compound & symmetry & system & method & remark & result & lab value \\
\hline
GaN & Fmm2 & at 1.5 GPa & GFN1-xTB (tight binding) & doubtful: it relaxed to a cell whose proportions differ from the given one's by over 8% & mean atomic volume 13.6 Å³/atom & GaN (P63mc) at ambient pressure: volume 11.52 Å³/atom (diffraction) \\
ordered Ge$_{2.5}$Si$_{0.5}$N$_{4}$ & Pm & -3.6% biaxial strain in the (001) plane & PET-OMat-S (machine-learned potential) & - & mean atomic volume 11.8 Å³/atom & - \\
TiSiC$_{2}$ & P6$_{3}$mc & +3% uniaxial strain along [0001], other dimensions held & DFT (PBE) & - & energy relative to the unstrained structure 10.97 meV atom⁻¹; σ$_{uniaxial}$ (tensile > 0) 9.937 GPa & - \\
Ag$_{2}$PbSnO$_{4}$ & P$\bar{3}$m1 & at 4 GPa & revPBE & - & electronic DOS in a window of about ±0.2 eV centered on the Fermi energy 0.321 states/eV per atom & - \\
rock-salt GeC & Fm-3m & - & PET-OMAD-S (machine-learned potential) & doubtful: it includes the strain energy of another functional's geometry & heat of formation 1.15 eV atom⁻¹ & - \\
ordered W$_{0.5}$Mo$_{0.5}$S$_{0.75}$Te$_{1.25}$ & Pm & -0.75% uniaxial strain along [100] & PBE+D3(BJ) & - & energy relative to the unstrained structure 0.665 meV atom⁻¹; σ$_{uniaxial}$ (tensile > 0) -1.182 GPa & - \\
PbGe$_{2}$C$_{3}$ & P3m1 & on the lattice of PbSi2C3 & DFT (PBEsol) & - & average nearest-neighbour interatomic distance 1.956 Å; average of the 4 shortest interatomic distances from the Ge site 1.968 Å & - \\
L10 NiFe & - & - & DFT (PBEsol) & - & density of states at the Fermi level 0.627 states/eV per atom; mean Fermi speed 4.705 10⁵ m/s; near-E$_{F}$ spin polarization -28.96 %; maximum local spin moment 2.541 Bohr magnetons & Fe0.5Ni0.5 (alloy, Fm-3m): ordered moment 2.6 μB (for Fe, neutron diffraction and magnetometry) \\